| crystal | space group | system | functional | remark | result | experiment |
|---|---|---|---|---|---|---|
| La2 O6 Sc1 Y1 | P3m1 | - | r²SCAN | - | mh* (harmonic average over directions) 4.211 mₑ | - |
| ordered Si₂.₅Ge₀.₅N₄ | Pm | -1.5% strain applied along the [100] axis | GFN1-xTB (tight binding) | - | computed band gap 4.9 eV | - |
| FeZnO2 | P-6m2 | on the lattice of MnZnO2 | vdW-DF-cx | - | total magnetic moment per atom 1.0 μ_B/atom | - |
| W3Mo5 | Cmm2 | - | rSCAN | - | density of states N(E) averaged over approximately EF ± 0.2 eV 0.549 states/eV per atom | - |
| ordered YIn₁.₅Ga₀.₅N₃ | Cm | - | HSE03 | - | computed lowest direct bandgap 1.847 eV | - |
| Ag1 Fe1 Li1 Te2 | C2/m | - | RPBE | not the ground state | total magnetic moment per atom 0.6 μ_B/atom | - |
| ordered Sr₀.₅Ca₀.₅SnO₃ | I4̄2m | - | optB88-vdW | doubtful | mh* (harmonic average over directions) 1.507 mₑ | - |
| Co1 Si1 Ti1 | Pnma | uniaxially strained by +3% along [010], zero transverse strain | GGA-PBE | - | mean nearest-neighbour (NN) spacing 2.423 Å; shortest Si–X distance (X in the first shell) 2.311 Å; maximum first-shell bond length around silicon 2.676 Å | - |
| HfZr2NbO8 | Pmm2 | - | GGA-PBEsol | - | mean atomic volume 11 A^3/atom | - |
| Cu3Au-type TiPt₃ | - | - | GGA-PBE | - | lowest optical phonon frequency at Γ (imaginary shown as negative) 98.24 cm^-1 | - |
| ordered Cd₀.₂Zn₀.₈S | R3m | - | PW91 | - | conduction-band effective mass 0.16 mₑ | - |
| CrTaN2 | P4/mmm | no spin | GGA-PBE | - | mean atomic volume 10 A^3/atom | - |
| Hf2 Mg1 O5 | Cmcm | -0.8% strain applied along the [010] axis | PBE0@PBE | - | computed band gap 7.4 eV | - |
| CaNiSi2O6 | C2/c | - | PBE+U | - | mean atomic volume 11 A^3/atom | volume = 10.88 Å³/atom (diffraction) |
| CuCrTe2 | P-4m2 | -1% uniaxial strain along [100] | DFT-LDA | - | total magnetic moment per atom 0.8 μ_B/atom | - |
| Ba3HfSn2O9 | Cmmm | - | MACE-MPA-0 (machine-learned potential) | - | lowest optical phonon frequency at Γ (imaginary shown as negative) 77.27 cm^-1 | - |
| zinc-blende ZnS | F-43m | - | HSE06@PBE | - | computed band gap 3.2 eV | band gap = 3.84 eV (β, zincblende) |
| gamma-Si₃N₄ | - | - | r²SCAN | - | computed band gap 4.0 eV | band gap = 4.8 eV (c (cubic)) |
| Cl1 F2 Na3 | C2/c | - | PET-MAD-S 1.6 (machine-learned potential) | - | formation enthalpy -2.6 eV per atom | - |
| InGaPAs | Pmm2 | - | DFT-LDA | - | Debye temperature from elastic constants 317.4 K | - |
| Au1 Br1 | - | sheet | HSEsol | - | conduction band minimum below the vacuum level 3.1 eV | - |
| Sr | C2/m | - | GGA-PBEsol | - | minimum nearest-neighbour distance for Sr 4.187 Å | - |
| Ga1 N2 Y1 | Cm | - | GGA-PBE | - | computed band gap 1.5 eV | - |
| Ge1 N2 Zr1 | R3̄m | - | GGA-PBE | - | crystallographic density Dx 6.087 g cm⁻³; mean nearest-neighbour (NN) spacing 2.300 Å; length of lattice vector a 3.273 Å; c 16.93 Å; average of the 6 shortest interatomic distances from the Ge site 2.493 Å | - |